First-principles data

[DFT-r2SCAN] trigonal Cr5Mn2SbO12 (space group P-3m1): computed band gap = 1.4 eV
[G0W0 with spin-orbit coupling] orthorhombic Sr23SiO24 (space group Amm2): computed band gap = 3.7 eV
[r2SCAN+rVV10] rhombohedral Ga2S3 (space group R-3m): computed band gap = 0.5 eV [measured: Ga2S3 (monoclinic, Cc): band gap 3.05 eV (single crystal, 300 K, thermoreflectance)]
[r2SCANh] triclinic Nb2Ta15Hf2Bi5O54 (space group P1): computed band gap = 3.8 eV
[DFT-HSE06] monoclinic Zn2La4KGeAsO5 (space group P2_1/m): computed band gap = 1.0 eV
[DFT-HSE06] Y2O2(O2) (space group C2/m): computed band gap = 5.8 eV
[DFT-r2SCAN] trigonal YCa2B2N4Cl (space group P-3m1): computed band gap = 3.5 eV
[DFT-HSE06] tetragonal Sn2TiO4 (space group P4_2/mbc): computed band gap = 2.0 eV [measured: optical gap 1.5 eV (roughly, the onset of the photovoltage, at an unstated temperature, by surface photovoltage spectroscopy, on a powder)]
[r2SCAN+rVV10] monoclinic ordered Hf0.5Ti0.5S3 (space group Pm): computed band gap = 0.8 eV
[DD-r2SCANH with spin-orbit coupling] triclinic Zn3Mg2CuLi4Rb5TeS9 (space group P1): computed band gap = 4.1 eV
[DFT-HSE06] triclinic LaSr12Ba4AsS16 (space group P-1): computed band gap = 2.1 eV
[DFT-HSE06] tetragonal Sr4SiSe2 (space group I-42d): computed band gap = 1.4 eV
[DFT-HSE06] tetragonal NaZnSiO5B (space group I4): computed band gap = 5.2 eV
[DFT-HSE06] monoclinic LiGeSe2 (space group C2/m): computed band gap = 1.9 eV [measured: LiGeSe2 (triclinic): band gap 2.08 eV]
[DFT-HSE06] orthorhombic Rh2CaO4 (space group Pnma): computed band gap = 2.8 eV
[DFT-HSE06] triclinic In7MnZnAg7Te12Se4 (space group P1): computed band gap = 1.1 eV